DFT results

La$_{2}$GeI$_{2}$ (No. 166) by HSE06 hybrid DFT -> calculated minimum direct band gap 0.655 eV
CdZn$_{3}$S$_{4}$ (No. 156) by GGA-PBEsol -> calculated minimum direct band gap 1.381 eV [observed: Cd0.25Zn0.75S (alloy, P63mc): band gap 3.2 eV (film, optical absorption)]
antimony sulfobromide (No. 62), +2.4% biaxial strain in the (100) plane, other dimensions held by PBE0@PBE -> calculated minimum direct band gap 3.148 eV [observed: unstrained SbSBr (Pnma): band gap 2.22 eV]
HfO2, sheet by HSEsol -> calculated minimum direct band gap 6.688 eV